Calculated properties

| Compound | Space group | Case | measured | Theory | Remark | Result |
|---|---|---|---|---|---|---|
| Heusler MnCo2Si | Fm-3m | Ir_Mn, substituted fraction x = 1/8 | - | r2SCAN meta-GGA | - | density of states within about 0.4 eV of the Fermi level 0.358 states/eV per atom; spin polarisation near the Fermi level 46.21 %; net spin moment of the cell 39.24 μB; largest spin moment on one atom 3.199 μB |
| In7HgP4As4 | P1 | small pair separation | - | HSE06 hybrid DFT | - | calculated widest gap near the Fermi level 0.430 eV; calculated gap between filled and empty levels 0.000 eV |
| AuSnSb2 | I-42d | Si_Sn, substituted fraction x = 1/8 | - | MACE-MPA-0 (machine-learned potential) | - | substitution energy 0.37 eV |
| scandium vanadate (ScVO4) | P2/c | Vac_V^×, 48 atoms per supercell | - | HSE06 hybrid DFT | - | mean outward shift of the defect site's first shell of neighbours 0.072 Å; largest shift of a host atom 0.287 Å |
| Sr2SnO4 | P42/ncm | W substituting for Sn, 1 in 4 | - | HSE06 hybrid DFT | - | substitution energy 0.03 eV |
| Cd3HgZn2S6 | P3m1 | Ga substituting for Cd (site 1 of 3), 1 in 12 | - | HSE06 hybrid DFT | doubtful: it includes the strain energy of another functional's geometry | substitution energy 1.00 eV |
| In3Ga2PAs4 | Cm | - | - | r²SCAN+rVV10 | - | mean electron effective mass 0.03 m_e |
| (001) Sr2Bi3 surface | Pnna | 9.9-Å-thick slab | - | DFT (PBEsol) | - | density of states within about 0.2 eV of the Fermi level 0.506 states/eV per atom |
| (100) PtNi4Cu4 surface | I4/mmm | 15.2-Å-thick slab | - | DFT-LDA | doubtful: it includes the strain energy of another functional's geometry | surface energy 2.99 J/m2 |
| BeCu2Cl4 | I-42m | neutral Cu interstitial, 35-atom cell | - | r²SCAN+D4 | - | net spin moment of the cell 1 μB; largest spin moment on one atom 0.155 μB |
| (100) BaSrCdAs2 surface | Cmc21 | 6.7-Å-thick slab | - | HSEsol | - | calculated band gap 0.96 eV |
| LiFeSi2O6 | C2/c | - | a = 9.664, b = 8.66, c = 5.293 Å (powder, 295 K, X-ray diffraction, on the paper's own axes) | HSE06 hybrid DFT | not the ground state | lattice constant a 9.708 Å; lattice constant b 8.724 Å; lattice constant c 5.304 Å; density 3.395 g/cm³; mean distance to the nearest neighbour 1.685 Å; β of the conventional cell 110.6 ° |
| Sr4Sb2O | I4mm | (100) surface, 9.9 Å film | - | r2SCAN meta-GGA | - | mean distance to the nearest neighbour 2.797 Å; distance between the film's outermost nuclei 7.862 Å; shortest distance between two atoms 2.458 Å |
| (100) Cd2ZnSeTe2 surface | I-4m2 | 6.6-Å-thick slab | - | HSE06 hybrid DFT | - | calculated smallest direct gap 2.194 eV |
| (110) hollandite-type manganese dioxide surface | - | 13.7-Å-thick slab | - | HISS | not the ground state | largest spin moment on one atom 2.804 μB |
| ZnIn6SiN8 | P-42m | Al substituting for Si, 1 in 4 | - | PET-OMat-S (machine-learned potential) | - | substitution energy 0.20 eV |
| (010) SnSiGe2 surface | Imm2 | 13.6-Å-thick slab passivated with hydrogen | - | r²SCAN+rVV10 | - | electron affinity 4.16 eV |
| Zr4NiCu | P4/mcc | (101) surface, 6.0 Å film | - | DFT (PBEsol) | - | work function 3.63 eV |
| PtCu2Zn3 | P-3m1 | Hg_Zn (next to 7 Cu, 1 Pt and 6 Zn), substituted fraction x = 1/18 | - | PET-OMat-S (machine-learned potential) | - | substitution energy 0.78 eV |
| VMoF6 | P4/mmm | - | - | r2SCAN meta-GGA | doubtful: two programs disagree under PBEsol | volume 15.8 Å³/atom |
| RhCo | - | film, in (110) orientation,, around 9 Å thick, {100} surface in the parent cubic setting, substitutional Ni on the outermost Co sites | - | HSE06 hybrid DFT | - | calculated band gap 0.00 eV |
| potassium manganese fluoride (KMnF3) | P21/m | (100) facet, 8.8-Å-thick slab | - | HSEsol | not the ground state | calculated band gap 3.66 eV |
| La3AuGa3Ge2 | P-62m | (10-10) surface, 18.9 Å film | - | r²SCAN+D3(BJ)-ATM+SOC | doubtful: it includes the strain energy of another functional's geometry | surface energy 0.92 J/m2 |
| Co2CuAl2 | I4/mmm | - | - | MACE-MPA-0 (machine-learned potential) | doubtful: it relaxed to a cell whose proportions differ from the given one's by over 8% | bulk modulus 154 GPa |